Calculated properties

Ga2AlN3 (C2221), neutral H interstitial, 48-atom cell by r²SCAN => calculated widest gap in the density of states around EF 2.961 eV, calculated gap between the highest occupied and lowest unoccupied levels 0.000 eV; vs experimental value: Ga2AlN3 (alloy, P63mc): band gap 4.09 eV (film, photoluminescence peak)
Fr2NaFeCl6 (Fm-3m), neutral O interstitial, 30-atom cell, from the pure elements by HSE06 (remark: doubtful: it includes the strain energy of another functional's geometry) => formation energy 3.0 eV
TaRhSi (Pnma, no. 62) by r²SCAN => average volume per atom 14 Å3/atom; vs experimental value: volume 14.51 Å³/atom (diffraction)
CrIr (P-6m2, no. 187) by r2SCAN+rVV10 => calculated bandgap energy 0.0 eV
Ga2Al3P5 (R3m), Si substituting for Ga (site 1 of 2), 25% Si by r²SCAN => a-axis length 3.873 Å, unit-cell edge length c 46.71 Å, mean dopant–neighbour distance over the 4 closest atoms 2.297 Å, relative variation of the volume per atom -0.767 %
Ba2Pt6AlP (R-3m, no. 166) by r2SCAN+SOC => density of states N(E) averaged over approximately EF ± 0.2 eV 0.406 states/eV per atom
Ge8SSe3Te4 (Pm), As substituting for Te (site 4 of 4), 1 in 8 by HSE06 (remark: doubtful: it includes the strain energy of another functional's geometry) => substitution energy 0.7 eV
CdSe (cadmium selenide) (P4_2/mnm, no. 136) by HSE06 => calculated minimum direct band gap 1.651 eV; vs experimental value: CdSe (hexagonal, P63mc): band gap 1.74 eV
CoO (cobalt monoxide) (P6_3mc, no. 186), (10-10) surface, thickness t = 7.0 Å by PBEsol (remark: not the ground state) => calculated bandgap energy 0.0 eV
Ti2Ta5 (I4/mmm), (100) surface, 8.2 Å film by HSE06 => density of states N(E) averaged over approximately EF ± 0.2 eV 0.826 states/eV per atom
(001)-oriented Ti2Sn surface (I4/mmm, no. 139), thickness t = 18.0 Å by LDA => E_surf 3.0 J/m^2
Sn3Pt2S8Se2 (P3m1), Sb substituting for S (site 5 of 8), 1 in 24 by HSE06+D3(BJ) (remark: doubtful: it includes the strain energy of another functional's geometry) => substitution energy 1.0 eV